Simulation summary

Task: estimate the PBEsol result for the (101) PdPb2 surface (space group No. 140) (slab thickness = 9.1 Å).
Answer: work function 4.0 eV

Q: What does rev-vdW-DF2 give for a two-dimensional structure of GeGaSbTe4 (space group No. 160) (1L nanosheet) (remark: doubtful)?
A: The work function is 5.0 eV.

Q: What does r2SCAN+D3(BJ)-ATM+SOC give for a two-dimensional structure of 6R-TaS2 (space group No. 160) (number of layers: 2) (remark: doubtful)?
A: The work function is 5.1 eV.
As measured, TaS2 (P63/mmc) has a work function of 5.6 eV.

Task: estimate the PBE result for a (0001) thin film of Fe3Ni2 (approx. thickness: 8 Å, orientation: {111} (parent cubic basis), substitution: Mo for outermost Fe) (remark: doubtful).
Answer: work function 3.5 eV

Task: estimate the PBEsol result for an As_S center in a sheet of Cu2WS4 (x_As = 25%) (remark: doubtful).
Answer: work function 5.6 eV

Q: What does r2SCAN+SOC give for the (10-10) surface of ThRhAl (space group P-62m) (12.3 Å film)?
A: The work function is 2.9 eV.

Task: estimate the PBEsol+SOC result for the (100) LaIrSi3 surface (space group No. 107) (slab thickness = 6.4 Å).
Answer: work function 4.0 eV

Q: What does r²SCAN give for the (010) surface of Sr3Fe2O5 (space group Immm) (7.6 Å film)?
A: The work function is 1.7 eV.

Task: estimate the PBEsol result for the (010) surface of WMo3 (space group Immm) (8.9 Å film).
Answer: work function 4.8 eV

Q: What does PBE give for the (001) MoFe2B4 surface (space group No. 71) (slab thickness = 12.6 Å)?
A: The work function is 4.5 eV.

Task: estimate the PBEsol result for the (11-20) Ni2Ge surface (space group No. 194) (slab thickness = 4.0 Å).
Answer: work function 4.8 eV

Q: What does PBE give for the (11-20) HfZrCN surface (space group No. 160) (slab thickness = 9.7 Å)?
A: The work function is 3.2 eV.

Q: What does PBEsol give for the (100) surface of TaWN2 (space group Imm2) (5.8 Å film)?
A: The work function is 4.2 eV.

Task: estimate the LDA+U result for a sheet of CuSnO2 (space group P4mm) (2 layers).
Answer: work function 5.5 eV

Q: What does PBE give for a vanadium-for-Mo substitution in a sheet of WMoS4 (biaxial strain ε∥ = +2%, V doping level 16.7%)?
A: The work function is 5.7 eV.

Task: estimate the PBEsol result for the (11-20) WP surface (space group No. 187) (slab thickness = 4.8 Å).
Answer: work function 4.5 eV

Q: What does PBEsol give for the (110) B2 PdCu surface (slab thickness = 6.3 Å)?
A: The work function is 5.2 eV.

Task: estimate the PBEsol result for the (010) Ni2PAs surface (space group No. 12) (slab thickness = 5.2 Å).
Answer: work function 5.0 eV

Q: What does PBE give for the (10-10) surface of TaN (space group P63/mmc) (10.0 Å film)?
A: The work function is 4.3 eV.
Measurements on TaN (phase not stated) find a work function of 4.3 eV (film, approximate, gate metal).

Q: What does r²SCAN give for the (100) RuNiSi4 surface (space group No. 12) (slab thickness = 18.8 Å)?
A: The work function is 5.1 eV.

Q: What does PBEsol give for a (001) thin film of TiSi2 (about 9 Å thick, with hafnium in place of the outermost titanium)?
A: The work function is 3.7 eV.

Q: What does LDA give for a two-dimensional structure of GeBiSbSe4 (space group No. 160) (1L nanosheet) (remark: doubtful)?
A: The work function is 5.8 eV.

Task: estimate the r²SCAN result for the (001) tetragonal WSi2 surface (slab thickness = 15.6 Å).
Answer: work function 4.6 eV
In the lab, WSi2 (I4/mmm) shows a work function of 4.62 eV.

Task: estimate the r2SCAN+rVV10 result for the (010) Nb2CN surface (space group No. 59) (slab thickness = 8.8 Å).
Answer: work function 3.3 eV

Q: What does PBEsol give for a two-dimensional structure of V2TaNbAs4Br4 (remark: doubtful)?
A: The work function is 4.0 eV.

Task: estimate the PBE result for a (110) film of TiAl (about 10 Å thick ({100} on the underlying cubic axes), with Ge for the outermost Al).
Answer: work function 3.7 eV

Task: estimate the PBE result for the (11-20) Ti3HfCN3 surface (space group No. 160) (slab thickness = 4.6 Å).
Answer: work function 3.4 eV

Task: estimate the PBEsol result for the (11-20) surface of AgCuAl3 (space group P3m1) (4.2 Å film).
Answer: work function 4.5 eV

Q: What does r²SCAN give for the (101) MnSn2 surface (space group No. 140) (slab thickness = 8.2 Å) (remark: doubtful)?
A: The work function is 4.3 eV.

Task: estimate the rVV10 result for a two-dimensional structure of NbSnSeS3 (space group No. 6) (1L nanosheet).
Answer: work function 5.6 eV

Task: estimate the PBEsol result for the (10-10) surface of Ti4Al2CN (space group P-3m1) (10.4 Å film).
Answer: work function 3.8 eV

Task: estimate the PBE result for the (001) B1 LaSb surface (slab thickness = 6.5 Å).
Answer: work function 3.8 eV